{"formula": "tetragonal Zn₁₆PbGe₈Si₇As₃₂", "sg": "P-4, #81", "xc": "r2SCANh", "volume [Å³/atom]": 22.2}
{"formula": "Heusler Co₂VGa", "xc": "DFT (r2SCAN)", "volume [Å³/atom]": 11.7, "measured": "volume = 12.08 Å³/atom (diffraction)"}
{"formula": "Ba4Cu3O7", "sg": "I-43m", "xc": "r2SCAN+U", "volume [Å³/atom]": 16.4}
{"formula": "tetragonal BaCu₃GeO", "sg": "I4/mmm, #139", "xc": "r2SCAN+rVV10", "volume [Å³/atom]": 16.0}
{"formula": "Sr3BN3", "sg": "P4/mmm", "xc": "r2SCAN+rVV10", "volume [Å³/atom]": 17.3}
{"formula": "orthorhombic Sc₃Bi₂Se", "sg": "Fddd, #70", "xc": "DFT (r2SCAN)", "volume [Å³/atom]": 24.8}
{"formula": "Ga3Te2Se", "sg": "Cmcm", "xc": "r2SCAN+rVV10", "volume [Å³/atom]": 28.4}
{"formula": "orthorhombic indium monosulfide", "xc": "HSEsol", "volume [Å³/atom]": 23.5, "measured": "volume = 23.29 Å³/atom (diffraction)"}